Task: estimate the evGW@r2SCAN result for Na$_{4}$BaSb$_{2}$ (R$\bar{3}$m) (lattice fixed to that of Na$_{4}$BaAs$_{2}$).
Answer: computed minimum direct energy gap 2.244 eV

Q: What does rVV10 give for TiZrGeSe$_{6}$ (R3)?
A: The electronic density of states near the Fermi level (within about 0.2 eV) is 0.561 states/eV per atom.

Task: estimate the OFR2 result for SrAgIn$_{2}$Sn (I4mm) (remark: doubtful: it includes the strain energy of another functional's geometry).
Answer: ΔH$_{f}$ -0.4 eV per atom

Q: What does MACE-MPA-0 (machine-learned potential) give for iron monoboride (Cmcm)?
A: The mean atomic volume is 8 Å³ per atom.
In experiments on FeB (Pnma), the volume is 8.23 Å³/atom (300 K, diffraction).

Task: estimate the HSE06+D3 result for arsenic triselenide (P$\bar{3}$m1) (at 4 GPa).
Answer: mean atomic volume 21 Å³ per atom
As measured, As2Se3 (P21/c) at ambient pressure has a volume of 25.93 Å³/atom (diffraction).

Task: estimate the HISS result for Co$_{4}$NiPtGa$_{6}$ (I4/mmm) (at 15 GPa).
Answer: computed E$_{g}$ 0.0 eV

Task: estimate the HISS result for Mg$_{2}$YBiO$_{6}$ (R3).
Answer: mean atomic volume 12 Å³ per atom

Q: What does r²SCAN give for LiAgAl$_{2}$Se$_{4}$ (I$\bar{4}$)?
A: The ΔH$_{f}$ is -1.0 eV per atom.

Task: estimate the r²SCAN result for Zn2GeSiP4 (I-4).
Answer: hole effective mass m$_{h}$* harmonically averaged over directions 0.293 m₀

Q: What does rVV10 give for TiMo$_{3}$Se$_{2}$Te$_{6}$ (P3m1) (+2% strain applied along the [1$\bar{1}$00] axis)?
A: The electronic density of states near the Fermi level (within about 0.4 eV) is 0.325 states/eV per atom, the E$_{strained}$ − E$_{unstrained}$ is 3.020 meV per atom and the uniaxial stress (tension positive) is 1.894 GPa.

Task: estimate the HSE06 result for AlBN$_{2}$ (Pmc2$_{1}$) (+1% (001) biaxial strain).
Answer: computed E$_{g}$ 5.4 eV

Task: estimate the r²SCAN result for m-hafnium oxide (+2% strain applied along the [001] axis).
Answer: mean atomic volume 11 Å³ per atom
When unstrained HfO2 (P21/c) is measured, the volume is 11.53 Å³/atom (diffraction).

Task: estimate the HSE06 result for Ca$_{2}$ZnO$_{3}$ (P2$_{1}$/m).
Answer: computed E$_{g}$ 4.7 eV

Task: estimate the PBEsol result for LaAg$_{2}$Al$_{2}$ (I4/mmm) (at 3 GPa).
Answer: computed E$_{g}$ 0.0 eV

Q: What does PET-OMAD-S (machine-learned potential) give for cobalt monogermanide (Pnma) (-1% (010) biaxial strain)?
A: The lowest ω$_{opt}$(Γ) (< 0 if imaginary) is 108.3 1/cm.

Task: estimate the r²SCAN result for BeCu$_{2}$SiTe$_{4}$ (I$\bar{4}$2m).
Answer: lowest ω$_{opt}$(Γ) (< 0 if imaginary) 69.18 1/cm

Q: What does PBEsol give for WIr$_{2}$Si$_{2}$ (P$\bar{3}$m1)?
A: The mean atomic volume is 15 Å³ per atom.

Task: estimate the GLLB-SC result for Zn3S2Te (P3m1) (-0.5% biaxial strain in the (0001) plane).
Answer: computed minimum direct energy gap 0.828 eV

Q: What does r2SCAN+SOC give for InSnF$_{5}$ (Immm) (+1.5% (001) biaxial strain, out-of-plane dimension fixed)?
A: The computed E$_{g}$ is 2.6 eV.

Q: What does PBEsol give for Ru$_{2}$CuAl$_{3}$ (Cmmm) (remark: without LO-TO splitting)?
A: The top zone-centre optical mode is 391 1/cm.

Task: estimate the PBEsol result for CaIn$_{2}$P$_{2}$ (R$\bar{3}$m).
Answer: ΔH$_{f}$ -0.6 eV per atom

Task: estimate the PET-OMAD-S (machine-learned potential) result for SrGaSi (P$\bar{6}$m2).
Answer: mean atomic volume 23 Å³ per atom

Q: What does r²SCAN give for ordered Mg$_{0.5}$Hg$_{0.5}$S (R3m) (at 4 GPa) (remark: without LO-TO splitting)?
A: The top zone-centre optical mode is 368 1/cm.

Task: estimate the HSE06 result for Cs$_{2}$BaCd$_{2}$Se$_{4}$ (C2/m).
Answer: computed E$_{g}$ 2.4 eV